GGA-PBEsol gives alpha-Zr (space group P63/mmc) (-3.6% biaxial strain in the (0001) plane) a lattice constant a of 3.070 Å, a lattice constant c of 5.305 Å, a density of 6.995 g/cm³, a mean distance to the nearest neighbour of 3.070 Å, a shortest distance from Zr to its first shell of neighbours of 3.070 Å and a longest distance from Zr to its first shell of neighbours of 3.190 Å. Measurements on unstrained Zr (hexagonal, P63/mmc) find a density of 6.49 g/cm³. Measurements on unstrained Zr (α, hcp, P63/mmc) find a = 3.23, c = 5.15 Å (phase stable below 840 C).
GGA-PBE gives MgNiFe4O8 (space group R3m, #160) a lattice constant a of 5.977 Å, a lattice constant c of 14.54 Å, a density of 4.812 g/cm³, a mean distance to the nearest neighbour of 1.954 Å, a shortest distance from O to its first shell of neighbours of 1.896 Å and a longest distance from O to its first shell of neighbours of 2.095 Å.
GGA-PBEsol predicts that ScTiBiAlO6 (space group R3) (-0.8% biaxial strain in the (0001) plane) has a lattice constant a of 5.348 Å.
GGA-PBE gives Ho2Co2In (space group Pbam) a lattice constant a of 7.091 Å, a lattice constant b of 7.115 Å and a lattice constant c of 3.905 Å.
GGA-PBEsol gives IrSi (iridium monosilicide) (space group Pm-3m, #221) (at 1.5 GPa) a lattice constant a of 2.974 Å, a density of 13.91 g/cm³, a mean distance to the nearest neighbour of 2.576 Å and a mean distance from the Ir site to its 8 nearest neighbours of 2.576 Å. When IrSi (Pnma) at ambient pressure is measured, the density is 13.1 g/cm³.
PBE+D3(BJ) gives VSnS3Se (space group P3m1, #156) (-1.2% uniaxial strain along [1-100]) a lattice constant a of 3.486 Å, a lattice constant c of 11.56 Å, a density of 4.666 g/cm³, a mean distance to the nearest neighbour of 2.488 Å, a shortest distance from Se to its first shell of neighbours of 2.655 Å and a longest distance from Se to its first shell of neighbours of 2.655 Å.
GGA-PBEsol predicts that InAlGe (space group P63/mmc, #194) (at 2 GPa) has a lattice constant a of 4.345 Å, a lattice constant c of 7.723 Å, a density of 5.640 g/cm³, a mean distance to the nearest neighbour of 2.728 Å, a shortest distance from Ge to its first shell of neighbours of 2.509 Å and a longest distance from Ge to its first shell of neighbours of 2.509 Å.
GGA-PBEsol predicts that CuAu-ordered AlGaN2 (space group P-4m2) (+2% biaxial strain in the (001) plane) has a lattice constant a of 3.205 Å, a lattice constant c of 4.322 Å, a density of 4.665 g/cm³, a mean distance to the nearest neighbour of 1.920 Å, a shortest distance from Al to its first shell of neighbours of 1.906 Å and a longest distance from Al to its first shell of neighbours of 1.906 Å.
GGA-PBE predicts that WMo7N8 (space group P2/m) has a lattice constant a of 4.957 Å, a lattice constant b of 2.857 Å, a lattice constant c of 11.44 Å, a density of 9.918 g/cm³, a mean distance to the nearest neighbour of 2.166 Å and a β of the conventional cell of 90.00 °.
GGA-PBE gives NiGe (space group Pm-3m) a lattice constant a of 2.977 Å, a density of 8.265 g/cm³, a mean distance to the nearest neighbour of 2.578 Å and a shortest distance from Ni to another atom of 2.578 Å.
GGA-PBE gives FePtNi2 (space group P-6m2) a lattice constant a of 2.636 Å, a lattice constant c of 8.385 Å, a density of 12.12 g/cm³, a mean distance to the nearest neighbour of 2.522 Å, a shortest distance from Fe to its first shell of neighbours of 2.484 Å and a longest distance from Fe to its first shell of neighbours of 2.636 Å.
PBE+D3(BJ) predicts that NbSbCl (space group R3m, #160) has a lattice constant a of 3.168 Å, a lattice constant c of 23.06 Å, a density of 6.217 g/cm³ and a mean distance to the nearest neighbour of 2.661 Å.
GGA-PBEsol predicts that Hg3S2Se (space group P3m1, #156) (at 3 GPa) has a lattice constant a of 4.152 Å, a lattice constant c of 10.20 Å, a density of 8.121 g/cm³, a mean distance to the nearest neighbour of 2.525 Å and a mean distance from the Hg site to its 4 nearest neighbours of 2.546 Å.
r²SCAN gives ordered Ga0.75Al0.25Sb0.5As0.5 (space group Pmm2, #25) (+2% biaxial strain in the (100) plane) a lattice constant a of 4.146 Å, a lattice constant b of 8.541 Å, a lattice constant c of 12.01 Å, a density of 4.914 g/cm³, a mean distance to the nearest neighbour of 2.562 Å and a shortest distance from Al to its first shell of neighbours of 2.499 Å.
GGA-PBEsol predicts that Li8ZrO6 (space group R-3) (at 9 GPa) has a lattice constant a of 5.316 Å, a density of 3.280 g/cm³, a mean distance to the nearest neighbour of 1.877 Å and a mean distance from the Zr site to its 6 nearest neighbours of 2.085 Å. Experimentally, Li8ZrO6 (R-3) at ambient pressure has a density of 2.99 g/cm³.
r²SCAN predicts that MgO (magnesium oxide) (space group Fm-3m, #225) has a lattice constant a of 4.195 Å, a density of 3.626 g/cm³, a mean distance to the nearest neighbour of 2.097 Å and a shortest distance from Mg to another atom of 2.097 Å. In experiments on it, a = 4.212 Å (fcc, 298 K) and the density is 3.58 g/cm³ (Irtran 5).
GGA-PBEsol predicts that Be3CdO4 (space group Pm, #6) has a lattice constant a of 4.562 Å, a lattice constant b of 2.819 Å, a lattice constant c of 5.893 Å, a density of 4.459 g/cm³, a mean distance to the nearest neighbour of 1.660 Å and a β of the conventional cell of 91.06 °.
DFT-LDA gives Na2Zn3Te4 (space group P-43m) a lattice constant a of 6.346 Å, a density of 4.889 g/cm³, a mean distance to the nearest neighbour of 2.732 Å, a shortest distance from Na to its first shell of neighbours of 2.720 Å and a longest distance from Na to its first shell of neighbours of 2.776 Å.
GGA-PBE gives α-quartz GeO2 (space group P3221) (+0.75% biaxial strain in the (11-20) plane) a lattice constant a of 5.110 Å, a lattice constant c of 5.809 Å, a density of 3.993 g/cm³, a mean distance to the nearest neighbour of 1.767 Å, a shortest distance from Ge to its first shell of neighbours of 1.766 Å and a longest distance from Ge to its first shell of neighbours of 1.772 Å. As measured, unstrained GeO2 (hexagonal, α-quartz type, P3121) has a density of 4.228 g/cm³. As measured, unstrained GeO2 (α, quartz type (C8), P3121) has a = 4.99, c = 5.65 Å.
GGA-PBE gives Ag3BO3 (silver orthoborate) (space group R-3c, #167) (-0.75% biaxial strain in the (0001) plane) a lattice constant a of 9.752 Å, a lattice constant c of 14.70 Å, a density of 6.296 g/cm³, a mean distance to the nearest neighbour of 1.711 Å, a shortest distance from Ag to its first shell of neighbours of 2.141 Å and a longest distance from Ag to its first shell of neighbours of 2.141 Å. In the lab, unstrained Ag3BO3 (R-3c) shows a = 9.878, c = 13.512 Å (diffraction).
GGA-PBEsol predicts that fcc rhodium has a lattice constant a of 3.780 Å, a density of 12.66 g/cm³ and a mean distance to the nearest neighbour of 2.673 Å. Measurements on it find a = 3.8 Å (fcc) and a density of 12.41 g/cm³ (wrought metal).
PBE+D3(BJ) predicts that ordered SnS1.75Se0.25 (space group P3m1, #156) has a lattice constant a of 3.689 Å, a lattice constant c of 23.31 Å, a density of 4.705 g/cm³, a mean distance to the nearest neighbour of 2.597 Å, a shortest distance from Se to its first shell of neighbours of 2.686 Å and a longest distance from Se to its first shell of neighbours of 2.686 Å.
GGA-PBE predicts that HfPdTi (space group Pnma, #62) (at 10 GPa) has a lattice constant a of 6.210 Å, a lattice constant b of 4.359 Å, a lattice constant c of 7.707 Å, a density of 10.60 g/cm³ and a mean distance to the nearest neighbour of 2.577 Å.
GGA-PBEsol gives MnSe (manganese selenide) (space group Cmc21, #36) a lattice constant a of 4.056 Å, a lattice constant b of 6.820 Å, a lattice constant c of 6.680 Å, a density of 4.813 g/cm³, a mean distance to the nearest neighbour of 2.458 Å and a shortest distance from Se to its first shell of neighbours of 2.458 Å. When MnSe (cubic, Fm-3m) is measured, the density is 5.35 g/cm³.